Task: estimate the DFT-PBEsol result for AlLaYZn (space group Imm2, No. 44).
Answer: computed band gap Eg 0.00 eV

Task: estimate the DFT-HSE06 result for MoO₆Zn₃ (space group R3, No. 146) (biaxial ε∥ = -2%, (0001) plane).
Answer: computed band gap Eg 3.15 eV

Task: estimate the PBEsol+DMFT result for Co₈N (space group Fm-3m, No. 225) (fixed Mn₈N cell).
Answer: computed band gap Eg 0.00 eV

Q: What does SG4 give for ordered Ti₀.₅Zr₀.₅ (space group I4/mmm, No. 139)?
A: The computed band gap Eg is 0.00 eV.

Q: What does r²SCAN+D4 give for KO2Cl (space group Cmcm)?
A: The computed band gap Eg is 2.58 eV.

Q: What does rSCAN give for Co₂NiRuSi₈ (space group P4/mmm, No. 123) (biaxial ε∥ = +3%, (001) plane)?
A: The computed band gap Eg is 0.00 eV.

Task: estimate the vdW-DF3-opt1 result for RbScTe2 (space group R-3m).
Answer: computed band gap Eg 0.89 eV

Task: estimate the DFT-HSE06 result for CuHf₄N₂Zn (space group P-6m2, No. 187).
Answer: computed band gap Eg 0.00 eV

Task: estimate the DFT (LDA) result for AlCuTiZn (space group Pmmm, No. 47).
Answer: computed band gap Eg 0.00 eV

Task: estimate the rVV10 result for NbSSe₃W (space group P3m1, No. 156) (external pressure of 4 GPa).
Answer: computed band gap Eg 0.00 eV

Task: estimate the DFT-HSE06 result for SSn₆Te₅ (space group P-3m1, No. 164) ((10-10) in-plane biaxial strain of -4.5%, no out-of-plane cell relaxation).
Answer: computed band gap Eg 0.00 eV

Task: estimate the evGW0@r²SCAN result for ordered Sr₀.₅Ca₀.₅AlSiO₄F (space group C2, No. 5) (biaxial ε∥ = -2.25%, (010) plane).
Answer: computed band gap Eg 8.60 eV

Task: estimate the HISS result for ordered Sc₀.₄Ga₀.₂Al₀.₄N (space group R3m, No. 160) (fixed Sc₂InAl₂N₅ cell).
Answer: computed band gap Eg 2.40 eV

In experiments on unstrained PbSe (Fm-3m), the band gap is 0.26 eV (295 K, optical absorption edge).
Task: estimate the HSE12 result for rock-salt PbSe (space group Fm-3m, No. 225) (biaxial ε∥ = +2.4%, (110) plane).
Answer: computed band gap Eg 0.82 eV

In the lab, unstrained Ba2YTaO6 (Fm-3m) shows a band gap of 4.6 eV (powder, diffuse reflectance).
Task: estimate the mBJ result for Ba2YTaO6 (space group C2/m) (on the lattice of Ba2LaTaO6).
Answer: computed band gap Eg 4.49 eV

In experiments on unstrained Co3Si (phase not stated), the band gap is 0 eV (metallic, no gap).
Q: What does MGGAC give for Co₃Si (space group Pm-3m, No. 221) (biaxial ε∥ = +1.5%, (111) plane)?
A: The computed band gap Eg is 0.00 eV.

Q: What does sX-LDA give for ordered Cs₀.₅Na₀.₅SnSb (space group P-3m1, No. 164)?
A: The computed band gap Eg is 0.00 eV.

Measurements on Ag2BaGeS4 (tetragonal, I-42m) find a band gap of 2.12 eV.
Q: What does HISS+SOC give for Ag₂BaGeS₄ (space group I222, No. 23) (remark: doubtful)?
A: The computed band gap Eg is 2.27 eV.

Task: estimate the DFT-HSE06 result for BaTiP2 (space group R-3m).
Answer: computed band gap Eg 0.00 eV

Experiment gives ScPd2Sn (Fm-3m) a band gap of 0 eV (BiF3 type, a metal, no gap).
Q: What does rev-vdW-DF2 give for Heusler ScPd2Sn (space group Fm-3m)?
A: The computed band gap Eg is 0.00 eV.

Q: What does DFT-HSE06 give for AsRhTe (space group P2₁3, No. 198)?
A: The computed band gap Eg is 1.02 eV.

Q: What does DFT-r2SCAN give for ordered MgSnP₁.₅As₀.₅ (space group C2, No. 5) (biaxial ε∥ = +1.5%, (001) plane)?
A: The computed band gap Eg is 1.44 eV.

Q: What does optB86b-vdW give for Mg3Pb4S7 (space group R-3m) (+2.25% uniaxial strain along [0001], other dimensions held) (remark: doubtful: the gap is so narrow that the bands may be crossed or inverted)?
A: The computed band gap Eg is 0.03 eV.

Task: estimate the DFT-HSE06 result for GaAl2B2N5 (space group Imm2) (at 4 GPa).
Answer: computed band gap Eg 4.02 eV